Computed values

TaZrN [#129]
functional: r²SCAN
E_form: -0.83 eV atom⁻¹

carbon, ultrathin sheet, uniaxial strain of +1% in the sheet plane, transverse to the shortest primitive vector
functional: PBE
remark: doubtful: the k-mesh, or the interpolation on it, may be too coarse
energy relative to the unstrained structure: 2.266 meV atom⁻¹
in-plane uniaxial stress (+ tensile, − compressive): 3.078 N/m

α-caesium tin bromide
functional: PBEsol
remark: doubtful: the gap is so narrow that the bands may be inverted
electron effective mass m*: 0.07 mₑ

CaCu5-type LaCo5
functional: CHGNet 0.3.0 (machine-learned potential)
cell volume per atom: 14.5 Å³ per atom
measured: volume 14.96 Å³/atom (diffraction)

Zr3GeSi2N8 [#6]
functional: PBEsol
cell volume per atom: 13.4 Å³ per atom

HfTa3NbC5 [#44], +1.5% (001) biaxial strain
functional: PET-OMat-S (machine-learned potential)
cell volume per atom: 11.7 Å³ per atom

PbGa4 [#125]
functional: MACE-MPA-0 (machine-learned potential)
E_form: 0.05 eV atom⁻¹

Mg2Cd3STe4 [Cm], -2.4% uniaxial strain along [010]
functional: HSE06@PBE
calculated smallest valence-to-conduction band gap at the same k-point: 1.714 eV